Calculated properties

compound & space group & case & functional & remark & result & lab value \\
\hline
BiRuO3 & Pm-3m & - & r2SCAN+SOC & - & density of states within about 0.2 eV of the Fermi level 0.643 states/eV per atom; largest spin moment on one atom 0.930 μB; largest orbital moment on one atom, in size 0.074 μB & - \\
Ge₃Si₆C & Imm2, No. 44 & - & DFT (r2SCAN) & - & formation energy 0.21 eV/atom & - \\
titanium ruthenium carbide Ti₂RuC & P6₃/mmc, No. 194 & - & hybrid DFT (HSE06) & - & lowest optical phonon at the zone centre (negative if imaginary) 53.57 cm⁻¹ & - \\
Pt7Ni & Fm-3m & -2% uniaxial strain along [111] & HSEsol & doubtful & volume 14.4 Å³/atom & - \\
intermetallic FeAu₂In & Pmmm, No. 47 & - & BEEF-vdW & - & magnetic moment 0.00 μB/atom & - \\
Ga₅N₄As & R3m, No. 160 & - & PET-MAD-S 1.6 (machine-learned potential) & without LO-TO splitting & highest zone-center phonon 686 cm-1 & - \\
intermetallic BaCu₂Al & R3̄m, No. 166 & - & DFT (r2SCAN) & - & bulk modulus 54 GPa & - \\
molybdenum chromium nitride Mo₅CrN₆ & C2/m, No. 12 & on the lattice of Hf5CrN6 & PBEsol+DMFT & - & largest lasting moment of a d shell in the paramagnet 3.067 μB; largest instantaneous moment of a d shell 3.284 μB & - \\
intermetallic CrPtPdNi & P2/m, No. 10 & -0.8% biaxial strain in the (010) plane & SevenNet-l3i5 (machine-learned potential) & - & volume 13.5 Å³/atom & - \\
calcium silver silicide CaAg₂Si₂ & I4/mmm, No. 139 & - & SevenNet-0 (machine-learned potential) & - & volume 19.5 Å³/atom & - \\
Li₅PTe & P4/mmm, No. 123 & on the lattice of Li5PSe & DFT-PBEsol & - & hole mass (harmonic mean over directions) 0.426 m_e; shear modulus (Hill average) 37.29 GPa; Young's modulus (Hill average) 91.19 GPa; elastic constant C11 122.2 GPa; elastic constant C12 -0.89 GPa & - \\
intermetallic FeCoPtNi & Pmmm, No. 47 & - & DFT-PBEsol & - & magnetic moment 1.38 μB/atom & FeCoPtNi (alloy, Fm-3m): saturation moment per atom 1.452 μB (50 K, isothermal magnetization) \\